Simulation summary

DFT-PBE gives orthorhombic Ta3VC4 (space group No. 65) a mean atomic volume of 10.8 Å³ per atom.
When ScNi2 (Fd-3m) is measured, the volume is 13.84 Å³/atom (diffraction). DFT-PBEsol predicts that C15 ScNi2 has a mean atomic volume of 13.2 Å³ per atom.